Crystal & Space group & System & Functional & Remark & Average volume per atom [Å³ per atom] & measured \\
\hline
BaMgPF & P4/nmm, No. 129 & - & r2SCAN+rVV10 & - & 21.8 & - \\
PuNi$_2$Si$_2$ & I4/mmm, No. 139 & - & r2SCAN & - & 15.0 & - \\
ScMn$_3$Cu$_{12}$ & P4/mmm, No. 123 & - & PBEsol & not the ground state & 12.5 & - \\
VNi$_2$Si$_3$ & I$\bar{4}$2d, No. 122 & - & PBEsol & - & 13.2 & - \\
TaN & P-62m & - & PBEsol & - & 11.2 & volume 11.34 Å³/atom (diffraction) \\
Fe$_3$Co$_3$Pt$_2$ & Fmmm, No. 69 & (010) plane strained biaxially by -1.5% & EAM (force field) & - & 11.8 & - \\
Mg$_3$Ag$_2$P$_2$Te & P4/mmm, No. 123 & - & SevenNet-l3i5 (machine-learned potential) & - & 20.0 & - \\
TiC & P63/mmc & - & WC & - & 10.5 & TiC (Fm-3m): volume 10.13 Å³/atom (diffraction) \\
Sc4SSe3Te2 & R3m & - & rev-vdW-DF2 & - & 25.3 & - \\
TaCo$_2$Al$_5$ & I4/mmm, No. 139 & - & r2SCAN & - & 13.5 & - \\
cubic zinc telluride & - & - & SG4 & - & 27.9 & volume 28.08 Å³/atom (diffraction) \\
ordered Sr$_2$Ag$_2$As$_{0.5}$P$_{0.5}$Bi & P3m1, No. 156 & - & r2SCAN & - & 27.3 & - \\
ordered Sr$_{0.5}$Ca$_{0.5}$B$_2$C$_2$ & P4/mcc, No. 124 & - & HSE06 & - & 11.3 & - \\
ordered Mg$_{0.2}$Hg$_{0.4}$Zn$_{0.4}$Te & C2, No. 5 & - & PBEsol & doubtful: it relaxed to a cell whose proportions differ from the given one's by over 8% & 31.6 & - \\
Li$_4$ZnP$_2$ & R$\bar{3}$m, No. 166 & - & MACE-MPA-0 (machine-learned potential) & - & 18.1 & - \\
Ge6Si5C3 & Cm & at 2 GPa & PBEsol & - & 16.3 & - \\